DFT results

Calculations on MoWTe4 (space group P-6m2) with rVV10 yield a C33 of 50.29 GPa, a C44 of 16.77 GPa and a Poisson's ratio (Hill) of 0.222.

Calculations on InGa2P3 (space group P3m1) (on the lattice of InGa2As3) with DFT (LDA) yield a C33 of 116.2 GPa, a C44 of 37.18 GPa, a Poisson's ratio (Hill) of 0.158, a longitudinal sound velocity vl (polycrystalline) of 5.003 km/s, a polycrystalline shear wave velocity of 3.190 km/s and a Debye temperature derived from elastic moduli of 361.8 K.

Calculations on wurtzite indium(III) phosphide (space group P63mc) with DFT-PBEsol yield a C33 of 130.1 GPa and a C44 of 26.53 GPa.

Calculations on wurtzite ZnO (space group P63mc) with DFT-PBEsol yield a C33 of 217.0 GPa and a C44 of 35.99 GPa. Experiment gives it a C33 of 210.9 GPa (single crystal, 300 K) and a C44 of 42.5 GPa (at room temperature, on a single crystal).

With DFT-PBEsol, we obtain for GaAl2N3 (space group I-4m2) a C33 of 277.1 GPa and a C44 of 168.6 GPa.

With GFN1-xTB (tight binding), we obtain for ZrWS4 (space group P-6m2) (remark: doubtful: it relaxed to a cell whose proportions differ from the given one's by over 8%) a C33 of 78.72 GPa and a C44 of 9.10 GPa.

Calculations on ordered In0.5Al0.5Sb (space group R3m) with PBE+D3 yield a C33 of 89.05 GPa, a C44 of 21.59 GPa, a Poisson's ratio (Hill) of 0.272, a theoretical Vickers hardness (Hv, empirical model) of 3.705 GPa, a longitudinal sound velocity vl (polycrystalline) of 4.003 km/s and a polycrystalline shear wave velocity of 2.241 km/s.

Calculations on In2S3 (space group R-3m) (on the lattice of Sb2S3) with PBE+D3(BJ) yield a C33 of 15.31 GPa, a C44 of 8.97 GPa and a Poisson's ratio (Hill) of 0.216.

Calculations on WMoS4 (space group P-6m2) with optB88-vdW yield a C33 of 58.98 GPa, a C44 of 15.13 GPa and a Poisson's ratio (Hill) of 0.234.

With DFT-PBEsol, we obtain for stishovite (silicon dioxide) (space group P42/mnm) a C33 of 714.5 GPa, a C44 of 239.0 GPa, a Poisson's ratio (Hill) of 0.210, a longitudinal sound velocity vl (polycrystalline) of 11.61 km/s, a polycrystalline shear wave velocity of 7.032 km/s and a Debye temperature derived from elastic moduli of 1164 K. As measured, it has a C33 of 776 GPa (stishovite (rutile structure), 298 K), a C44 of 252 GPa (stishovite (rutile structure), 298 K), a Poisson's ratio of 0.217 (stishovite), a longitudinal speed of sound of 11.92 km/s (stishovite, 300 K), a transverse speed of sound of 7.36 km/s (stishovite, 298 K, isotropic average from elastic moduli) and a Debye temperature of 1183 K (single crystal, from elastic constants, mean sound speed from measured single-crystal elastic constants).

Calculations on ordered Sn0.1Si0.9 (space group I-4m2) (on the lattice of GeSi9) with DFT-PBE yield a C33 of 154.4 GPa and a C44 of 67.26 GPa.

With DFT-PBE, we obtain for trigonal Te (space group P3121) a C33 of 64.34 GPa, a C44 of 29.55 GPa, a Poisson's ratio (Hill) of 0.211, a longitudinal sound velocity vl (polycrystalline) of 2.583 km/s, a polycrystalline shear wave velocity of 1.564 km/s and a Debye temperature derived from elastic moduli of 157.6 K. In the lab, it shows a C33 of 72.2 GPa (trigonal, adiabatic), a C44 of 30.94 GPa (single crystal), a Poisson's ratio of 0.33 (hexagonal), a longitudinal speed of sound of 2610 m/s, a transverse speed of sound of 1.41 km/s (polycrystal, 98% dense, ultrasonic pulse-echo) and a Debye temperature of 153 K (low temperature limit).

Calculations on 6H-lead diiodide with r2SCAN+rVV10 yield a C33 of 19.12 GPa, a C44 of 6.32 GPa and a Poisson's ratio (Hill) of 0.292. In experiments on PbI2 (CdI2 type, P-3m1), the Poisson's ratio is 0.313 (298 K, Hill average of single-crystal elastic constants, Brillouin scattering).

With rVV10, we obtain for ZnI2 (space group P42/nmc) a C33 of 22.12 GPa, a C44 of 9.64 GPa and a Poisson's ratio (Hill) of 0.296.

With DFT (r2SCAN), we obtain for Hf3AlC2 MAX phase a C33 of 301.0 GPa, a C44 of 125.4 GPa, a Poisson's ratio (Hill) of 0.185, a longitudinal sound velocity vl (polycrystalline) of 5.639 km/s, a polycrystalline shear wave velocity of 3.506 km/s and a Debye temperature derived from elastic moduli of 464.1 K.

With DFT-PBEsol, we obtain for wurtzite ZnTe (space group P63mc) a C33 of 101.3 GPa, a C44 of 19.68 GPa, a Poisson's ratio (Hill) of 0.296, a longitudinal sound velocity vl (polycrystalline) of 3.786 km/s, a polycrystalline shear wave velocity of 2.039 km/s and a Debye temperature derived from elastic moduli of 223.7 K. In experiments on ZnTe (F-43m), the Poisson's ratio is 0.31 and the longitudinal speed of sound is 3.8 km/s (298 K). In experiments on ZnTe (cubic, F-43m), the Debye temperature is 225 K (single crystal).

With DFT-PBE, we obtain for stannic oxide (SnO2) (space group P3221) (on the lattice of TiO2) a C33 of 37.63 GPa, a C44 of 9.57 GPa, a Poisson's ratio (Hill) of 0.241, a longitudinal sound velocity vl (polycrystalline) of 2.429 km/s, a polycrystalline shear wave velocity of 1.419 km/s and a Debye temperature derived from elastic moduli of 172.1 K. Experiment gives unstrained SnO2 (P42/mnm) a Poisson's ratio of 0.291 (polycrystal, 293 K), a transverse speed of sound of 3.81 km/s and a Debye temperature of 570 K. Experiment gives unstrained SnO2 (rutile, P42/mnm) a longitudinal speed of sound of 7.02 km/s.

With DFT-PBEsol, we obtain for Ca2F3Cl (space group R3m) a C33 of 66.94 GPa, a C44 of 18.83 GPa, a Poisson's ratio (Hill) of 0.299, a longitudinal sound velocity vl (polycrystalline) of 5.340 km/s, a polycrystalline shear wave velocity of 2.859 km/s and a Debye temperature derived from elastic moduli of 373.2 K.

With DFT (LDA), we obtain for chalcopyrite AGS a C33 of 93.31 GPa, a C44 of 28.31 GPa, a Poisson's ratio (Hill) of 0.367, a longitudinal sound velocity vl (polycrystalline) of 4.739 km/s, a polycrystalline shear wave velocity of 2.171 km/s and a Debye temperature derived from elastic moduli of 266.2 K. Experiment gives AgGaS2 (I-42d) a C33 of 75.8 GPa (chalcopyrite, Brillouin scattering), a C44 of 24.1 GPa (chalcopyrite, Brillouin scattering), a Poisson's ratio of 0.37 and a Debye temperature of 255 K (single crystal).

Calculations on Na2TaNbO6 (space group R3) with DFT-PBE yield a C33 of 198.5 GPa, a C44 of 45.99 GPa, a Poisson's ratio (Hill) of 0.282, a longitudinal sound velocity vl (polycrystalline) of 5.819 km/s, a polycrystalline shear wave velocity of 3.206 km/s and a Debye temperature derived from elastic moduli of 461.2 K.

Calculations on Ca2AlTaO6 (space group P4/mmm) with DFT (LDA) yield a C33 of 353.0 GPa and a C44 of 83.62 GPa.

With DFT-PBE, we obtain for HfSiC2 (space group P63mc) a C33 of 357.9 GPa, a C44 of 9.38 GPa and a Poisson's ratio (Hill) of 0.397.

Calculations on CuPt-ordered GaP0.5As0.5 (on the lattice of Al2PAs) with DFT-PBE yield a C33 of 147.6 GPa, a C44 of 40.80 GPa, a Poisson's ratio (Hill) of 0.230, a longitudinal sound velocity vl (polycrystalline) of 5.334 km/s, a polycrystalline shear wave velocity of 3.159 km/s and a Debye temperature derived from elastic moduli of 370.9 K.

Calculations on BaCd2Sb2 (space group P-3m1) with vdW-DF yield a C33 of 53.25 GPa, a C44 of 11.76 GPa, a Poisson's ratio (Hill) of 0.298, a longitudinal sound velocity vl (polycrystalline) of 3.067 km/s, a polycrystalline shear wave velocity of 1.645 km/s and a Debye temperature derived from elastic moduli of 166.4 K.

Calculations on ordered Ta0.5Nb0.5Ru3 (space group P4/mmm) with DFT-PBEsol yield a C33 of 434.9 GPa, a C44 of 190.6 GPa, a Poisson's ratio (Hill) of 0.290, a longitudinal sound velocity vl (polycrystalline) of 6.245 km/s, a polycrystalline shear wave velocity of 3.394 km/s and a Debye temperature derived from elastic moduli of 464.5 K.

Calculations on YScAlN3 (space group P3m1) with DFT-PBEsol yield a C33 of 428.6 GPa, a C44 of 123.3 GPa, a Poisson's ratio (Hill) of 0.248, a longitudinal sound velocity vl (polycrystalline) of 8.569 km/s, a polycrystalline shear wave velocity of 4.957 km/s and a Debye temperature derived from elastic moduli of 731.4 K.

With DFT-PBE, we obtain for Cd3SnTe4 (space group P4/mmm) a C33 of 91.39 GPa, a C44 of 18.55 GPa, a Poisson's ratio (Hill) of 0.297, a longitudinal sound velocity vl (polycrystalline) of 3.293 km/s, a polycrystalline shear wave velocity of 1.771 km/s and a Debye temperature derived from elastic moduli of 190.1 K.

Calculations on InBPSb (space group R3m) with DFT (r2SCAN) yield a C33 of 189.2 GPa, a C44 of 40.46 GPa, a Poisson's ratio (Hill) of 0.235, a theoretical Vickers hardness (Hv, empirical model) of 7.470 GPa, a longitudinal sound velocity vl (polycrystalline) of 5.204 km/s and a polycrystalline shear wave velocity of 3.063 km/s.

Calculations on Tl2Te5 (space group I4/m) with RPBE yield a C33 of 30.23 GPa, a C44 of 8.03 GPa, a Poisson's ratio (Hill) of 0.166, a longitudinal sound velocity vl (polycrystalline) of 1.922 km/s, a polycrystalline shear wave velocity of 1.216 km/s and a Debye temperature derived from elastic moduli of 113.5 K.

Calculations on WZ gallium(III) arsenide with DFT-PBEsol yield a C33 of 152.1 GPa, a C44 of 33.20 GPa, a Poisson's ratio (Hill) of 0.257, a theoretical Vickers hardness (Hv, empirical model) of 6.190 GPa, a longitudinal sound velocity vl (polycrystalline) of 4.901 km/s and a polycrystalline shear wave velocity of 2.803 km/s. As measured, GaAs (F-43m) has a Poisson's ratio of 0.24 and a transverse speed of sound of 3.35 km/s (300 K). As measured, GaAs (cubic, F-43m) has a longitudinal speed of sound of 5.2 km/s. As measured, GaAs (phase not stated) has a Knoop hardness of 750 kgf/mm² (single crystal, 25 g indentation load).

Calculations on β-silicon nitride with DFT-PBE yield a C33 of 522.8 GPa, a C44 of 99.82 GPa, a Poisson's ratio (Hill) of 0.281, a theoretical Vickers hardness (Hv, empirical model) of 18.21 GPa, a longitudinal sound velocity vl (polycrystalline) of 11.23 km/s and a polycrystalline shear wave velocity of 6.203 km/s. When it is measured, the C33 is 600 GPa (β), the C44 is 108 GPa (β, single crystal), the Poisson's ratio is 0.27 (ceramic, hot-pressed, 99-100% dense), the Vickers hardness is 1800 kgf/mm² (ceramic, hot-pressed sintered body) and the longitudinal speed of sound is 10600 m/s (β, ceramic, sintered, acicular grains in fine-grained matrix). When Si3N4 (phase not stated) is measured, the transverse speed of sound is 6204 m/s (ceramic).

With r2SCAN+D3(BJ)-ATM, we obtain for KBa4Sb3O (space group I4/mcm) a C33 of 51.84 GPa, a C44 of 20.44 GPa, a Poisson's ratio (Hill) of 0.230, a longitudinal sound velocity vl (polycrystalline) of 3.310 km/s, a polycrystalline shear wave velocity of 1.960 km/s and a Debye temperature derived from elastic moduli of 195.6 K.